Simulation summary

Calculations on monoclinic HfZrTiN3 (No. 12) with DFT (r2SCAN) yield an a of 12.00 Å, a length of lattice vector b of 3.096 Å, a c of 7.553 Å, a mass per unit volume of 8.978 g/cc, a mean nearest-neighbour distance of 2.195 Å and a β (conventional cell) of 108.5 deg.
Calculations on hexagonal Cu12AlZnBi2 (No. 187) with DFT-PBEsol yield an a of 5.493 Å, a c of 8.382 Å, a mass per unit volume of 9.650 g/cc, a mean nearest-neighbour distance of 2.555 Å, a shortest Al–neighbor distance in the first coordination shell of 2.620 Å and a longest Al bond length in the first coordination shell of 2.752 Å.
With DFT-PBEsol, we obtain for orthorhombic Pt3Pd3GeSi2 (No. 38) an a of 3.488 Å, a length of lattice vector b of 11.31 Å, a c of 6.592 Å, a mass per unit volume of 13.20 g/cc, a mean nearest-neighbour distance of 2.458 Å and a shortest Pd–neighbor distance in the first coordination shell of 2.383 Å.
With DFT-PBEsol, we obtain for Cd3SeTe2 (Cm) an a of 14.91 Å, a length of lattice vector b of 4.503 Å, a c of 12.68 Å, a mass per unit volume of 5.786 g/cc and a mean nearest-neighbour distance of 2.698 Å.
Calculations on orthorhombic Nb2SC (No. 44) with DFT-PBEsol yield an a of 3.039 Å, a length of lattice vector b of 3.157 Å, a c of 10.99 Å, a mass per unit volume of 7.237 g/cc and a mean nearest-neighbour distance of 2.325 Å.
With PBE+D3(BJ), we obtain for tetragonal Fe3SeTe2 (No. 99) an a of 3.564 Å, a c of 18.23 Å, a mass per unit volume of 7.196 g/cc, a mean nearest-neighbour distance of 2.471 Å, a shortest Te–neighbor distance in the first coordination shell of 2.562 Å and a longest Te bond length in the first coordination shell of 2.572 Å.
Calculations on monoclinic bismuth antimonide (No. 13) (-0.5% biaxial strain parallel to (001)) with DFT-PBEsol yield an a of 4.527 Å, a length of lattice vector b of 8.825 Å, a c of 7.674 Å, a mass per unit volume of 8.568 g/cc, a mean nearest-neighbour distance of 2.964 Å and a shortest Sb–neighbor distance in the first coordination shell of 2.927 Å. Experimentally, unstrained BiSb (R-3m) has a density of 8.392 g/cm³ (284.15 K, specific gravity of Bi-Sb alloy).
Calculations on hexagonal CoPtCu6 (No. 187) with DFT-PBE yield an a of 5.213 Å, a c of 4.237 Å, a mass per unit volume of 10.58 g/cc, a mean nearest-neighbour distance of 2.576 Å, a shortest Pt–neighbor distance in the first coordination shell of 2.607 Å and a longest Pt bond length in the first coordination shell of 2.618 Å.
Calculations on monoclinic In3GaP2As2 (No. 8) (+1% [010] uniaxial strain) with DFT (r2SCAN) yield an a of 13.79 Å, a length of lattice vector b of 4.207 Å, a c of 7.206 Å, a mass per unit volume of 5.051 g/cc, a mean nearest-neighbour distance of 2.488 Å and a shortest In–neighbor distance in the first coordination shell of 2.550 Å.
With DFT-PBE, we obtain for hexagonal Fe2Cu2InAl (No. 187) (at p = 5 GPa) an a of 4.233 Å, a c of 5.212 Å, a mass per unit volume of 7.815 g/cc, a mean nearest-neighbour distance of 2.427 Å, a shortest In–neighbor distance in the first coordination shell of 2.444 Å and a longest In bond length in the first coordination shell of 2.821 Å.
With DFT-PBE, we obtain for V5Cu4Ga4 (I4/m) an a of 9.479 Å and a c of 3.998 Å.
With DFT-PBEsol, we obtain for Ti2HfCN2 (P3m1) (+2.4% biaxial strain in the (0001) plane) an a of 3.156 Å, a c of 7.376 Å, a mass per unit volume of 8.200 g/cc, a mean nearest-neighbour distance of 2.178 Å, a shortest C–neighbor distance in the first coordination shell of 2.188 Å and a longest C bond length in the first coordination shell of 2.234 Å.
Calculations on MoVS2Se2 (P3m1) with PBE+D3(BJ) yield an a of 3.213 Å, a c of 12.14 Å, a mass per unit volume of 5.643 g/cc and a mean nearest-neighbour distance of 2.413 Å.
With PBE+U, we obtain for orthorhombic Fe2SnBi3O8 (No. 40) an a of 6.278 Å, a length of lattice vector b of 12.18 Å and a c of 12.25 Å.
With DFT (LDA), we obtain for orthorhombic Al2NAs (No. 31) (+2% [100] uniaxial strain) an a of 3.514 Å, a length of lattice vector b of 7.360 Å, a c of 4.676 Å, a mass per unit volume of 3.924 g/cc, a mean nearest-neighbour distance of 2.021 Å and a shortest Al–neighbor distance in the first coordination shell of 1.901 Å.
With DFT (r2SCAN), we obtain for monoclinic HfTiTa2Si8 (No. 6) (-2.4% biaxial strain parallel to (001)) an a of 6.965 Å, a length of lattice vector b of 3.499 Å, a c of 7.405 Å, a mass per unit volume of 7.696 g/cc, a mean nearest-neighbour distance of 2.472 Å and a shortest Ti–neighbor distance in the first coordination shell of 2.527 Å.
With DFT-PBE, we obtain for K2SbNbS6 (P4/m) (at 6 GPa) an a of 6.644 Å, a c of 5.010 Å, a mass per unit volume of 3.643 g/cc, a mean nearest-neighbour distance of 2.542 Å and an average of the 6 shortest interatomic distances from the Sb site of 2.512 Å.
With DFT-PBEsol, we obtain for Au6GaAlF12 (R-3m) (at 20 GPa) an a of 6.022 Å, a c of 22.71 Å, a mass per unit volume of 10.52 g/cc, a mean nearest-neighbour distance of 1.961 Å, a shortest Ga–neighbor distance in the first coordination shell of 1.849 Å and a longest Ga bond length in the first coordination shell of 1.849 Å.
Calculations on chalcopyrite CuInSe2 (I-42d) (+2.25% uniaxial strain along [110]) with DFT-PBE yield an a of 5.941 Å, a c of 11.64 Å, a mass per unit volume of 5.437 g/cc, a mean nearest-neighbour distance of 2.502 Å, a shortest Se–neighbor distance in the first coordination shell of 2.450 Å and a longest Se bond length in the first coordination shell of 2.670 Å. Measurements on unstrained CuInSe2 (chalcopyrite, I-42d) find a = 5.785, c = 11.56 Å (298 K) and a density of 5.77 g/cm³.
With DFT (r2SCAN), we obtain for orthorhombic Zr3N2O3 (No. 36) an a of 3.967 Å, a length of lattice vector b of 10.75 Å, a c of 10.80 Å, a mass per unit volume of 5.044 g/cc, a mean nearest-neighbour distance of 2.079 Å and a shortest N–neighbor distance in the first coordination shell of 2.049 Å.
Calculations on trigonal zinc germanium nitride (No. 156) with DFT-PBE yield an a of 3.214 Å, a c of 5.358 Å, a mass per unit volume of 5.751 g/cc and a mean nearest-neighbour distance of 1.893 Å.
Calculations on InS (Pnnm) with DFT (r2SCAN) yield an a of 4.715 Å, a length of lattice vector b of 10.65 Å, a c of 3.962 Å, a mass per unit volume of 4.903 g/cc, a mean nearest-neighbour distance of 2.525 Å and a shortest In–neighbor distance in the first coordination shell of 2.525 Å. In the lab, it shows a = 4.443, b = 10.642, c = 3.94 Å (diffraction, on the paper's own axes) and a density of 5.18 g/cm³.
With DFT-PBE, we obtain for monoclinic Hf2WTiO8 (No. 12) (+1.6% biaxial strain parallel to (010)) an a of 9.793 Å, a length of lattice vector b of 6.160 Å, a c of 4.877 Å, a mass per unit volume of 8.092 g/cc, a mean nearest-neighbour distance of 2.033 Å and a shortest Hf–neighbor distance in the first coordination shell of 2.068 Å.
With DFT-PBE, we obtain for CsGaS2-mC16 (-1.2% biaxial strain parallel to (001)) an a of 7.639 Å, a length of lattice vector b of 12.24 Å, a c of 6.017 Å, a mass per unit volume of 3.401 g/cc, a mean nearest-neighbour distance of 2.664 Å and a shortest Ga–neighbor distance in the first coordination shell of 2.324 Å. Experiment gives CsGaS2 (monoclinic TlGaSe2 type, layered, C2/c) a = 10.572, b = 10.571, c = 16.085 Å (single crystal, 293 K, single-crystal XRD, on the paper's own axes).